Computed values

V$_2$W$_{10}$O$_{33}$ [P-1, #2] / DFT-HSE06 / theoretical band gap E$_g$ 0.00 eV
TlZr$_4$O$_2$N$_3$ [R-3m, #166] / DFT-r2SCAN / theoretical band gap E$_g$ 0.00 eV
TlZnScSe$_3$ [P6$_3$mc, #186] / DFT-HSE06 / theoretical band gap E$_g$ 1.55 eV
Mg3S3Cl4 [Cm] / DFT-HSE06 / theoretical band gap E$_g$ 2.74 eV
AgCu2TaTe2S2 [P222] / DD-r²SCANH with spin-orbit coupling / theoretical band gap E$_g$ 2.18 eV
PbGaF$_7$ [Imma, #74] / DFT-r2SCAN / theoretical band gap E$_g$ 3.85 eV
InGa$_2$Te$_3$ [C2/m, #12] / r²SCAN+rVV10 / theoretical band gap E$_g$ 1.12 eV
KInGe$_4$Se$_8$S$_2$ [I-4, #82] / DFT-HSE06 / theoretical band gap E$_g$ 2.95 eV
Li3TlCd6In2Te4Se8 [P-4] / G0W0 with spin-orbit coupling / theoretical band gap E$_g$ 1.59 eV
ThTe$_4$ [I422, #97] / DFT-HSE06 / theoretical band gap E$_g$ 0.27 eV
Zr$_5$Sn$_3$C [P6$_3$/mcm, #193] / DFT-r2SCAN / theoretical band gap E$_g$ 0.00 eV
Sr$_3$IrO$_6$ [P2$_1$/c, #14] / DFT-HSE06 / theoretical band gap E$_g$ 1.96 eV
CsLa$_2$AgSe$_4$ [R3m, #160] / DFT-HSE06 / theoretical band gap E$_g$ 2.44 eV
LaBO$_3$ [C2/c, #15] / DFT-HSE06 / theoretical band gap E$_g$ 6.61 eV
ordered Mg$_{0.6}$Zn$_{0.4}$O [C2/m, #12] / DFT-HSE06 / theoretical band gap E$_g$ 4.43 eV
Cs$_2$TiW$_3$O$_{12}$ [R3m, #160] / DFT-HSE06 / theoretical band gap E$_g$ 3.87 eV; vs experiment: CsTi0.5W1.5O6 (alloy, Fd-3m): band gap = 3.5 eV (diffuse reflectance)
LuPaO$_4$ [I4$_1$/amd, #141] / DFT-HSE06 / theoretical band gap E$_g$ 4.29 eV
Ba$_2$SrIn$_2$O$_6$ [C2/c, #15] / DFT-HSE06 / theoretical band gap E$_g$ 3.95 eV
CaMgTe$_2$ [R-3m, #166] / DD-r²SCANH with spin-orbit coupling / theoretical band gap E$_g$ 2.66 eV
Li4Ca3Ge2N6 [C2/m] / DD-r²SCANH with spin-orbit coupling / theoretical band gap E$_g$ 4.56 eV
Hf$_4$As$_8$O$_{27}$ [P1, #1] / DFT-HSE06 / theoretical band gap E$_g$ 4.32 eV
CsPd2S3 [R-3m] / HSE06 with spin-orbit coupling / theoretical band gap E$_g$ 1.77 eV
MnAuHg [P4mm] / DFT-r2SCAN / theoretical band gap E$_g$ 0.00 eV
Zn$_3$BeTe$_4$ [I-42m, #121] / HSE06 with spin-orbit coupling / theoretical band gap E$_g$ 2.47 eV
MgGa$_2$N$_2$ [P6$_3$/mmc, #194] / DFT-HSE06 / theoretical band gap E$_g$ 2.41 eV
NaLa(CN$_2$)$_2$ [I422, #97] / DFT-HSE06 / theoretical band gap E$_g$ 4.30 eV
KBiO3 [Pn-3] / DFT-HSE06 / theoretical band gap E$_g$ 2.13 eV; vs experiment: KBiO3 (phase not stated): band gap = 2.04 eV
Sr$_4$ThC$_9$ [Im-3m, #229] / DFT-HSE06 / theoretical band gap E$_g$ 0.64 eV
tetragonal BaTiO$_3$ [P4mm, #99] / DFT-HSE06 / theoretical band gap E$_g$ 3.37 eV; vs experiment: band gap = 3.2 eV (undoped)
Pa$_2$Ta$_4$Al$_7$ [R-3m, #166] / DFT-r2SCAN / theoretical band gap E$_g$ 0.00 eV
K$_2$Ra$_2$BaO$_4$ [Cm, #8] / DFT-r2SCAN / theoretical band gap E$_g$ 1.47 eV
Pb$_3$Ir$_2$S$_3$ [R-3, #148] / DFT-HSE06 / theoretical band gap E$_g$ 0.58 eV